DFT results

Q: What does r2SCAN+D3(BJ)-ATM give for spinel ZnGa2O4 (-1% uniaxial strain along [111])?
A: The volume is 10 Å³ per atom.

Q: What does SOGGA11 give for CsRbOsO2F4 in Cm (+1.5% biaxial strain in the (001) plane)?
A: The volume is 25 Å³ per atom.

Task: estimate the rev-vdW-DF2 result for Sc2RuPd in P4/mmm.
Answer: volume 17 Å³ per atom

When MgGeO3 (C2/c) is measured, the volume is 10.88 Å³/atom (293 K, diffraction).
Task: estimate the DFT (r2SCAN) result for post-perovskite MgGeO3.
Answer: volume 9 Å³ per atom

Q: What does PET-OMat-S (machine-learned potential) give for SnGe4 in R3m?
A: The volume is 26 Å³ per atom.

Task: estimate the hybrid DFT (HSE06) result for SrLi2SiTe4 in I-42m (+1.6% biaxial strain in the (001) plane).
Answer: volume 30 Å³ per atom

Task: estimate the PET-OMat-S (machine-learned potential) result for AlGaN2 in P-4m2 (3 + 3 superlattice).
Answer: volume 11 Å³ per atom

Q: What does mBEEF give for Pb4SSe2Te in R3m?
A: The volume is 30 Å³ per atom.

Q: What does DFT (PBEsol) give for TiZrBi in I4/mmm?
A: The volume is 22 Å³ per atom.

Q: What does rev-vdW-DF2 give for NiAlGe in F-43m (+0.8% uniaxial strain along [110])?
A: The volume is 15 Å³ per atom.

Task: estimate the PET-OMAD-S (machine-learned potential) result for NbRuMo4 in Cmm2.
Answer: volume 15 Å³ per atom

Q: What does PET-MAD-S 1.6 (machine-learned potential) give for Hf2ZrSe6 in Cm?
A: The volume is 26 Å³ per atom.

Task: estimate the r2SCAN+SOC result for TaAu2Ga in Cmmm.
Answer: volume 17 Å³ per atom

Q: What does DFT (r2SCAN) give for Co6ZnGaSn4 in P6/mmm (remark: doubtful)?
A: The volume is 16 Å³ per atom.

In experiments on TiB2 (P6/mmm), the volume is 8.59 Å³/atom (diffraction).
Q: What does r2SCAN+D3(BJ)-ATM give for AlB2-type TiB2?
A: The volume is 8 Å³ per atom.

Q: What does B3LYP give for CaZrRhAl in F-43m?
A: The volume is 19 Å³ per atom.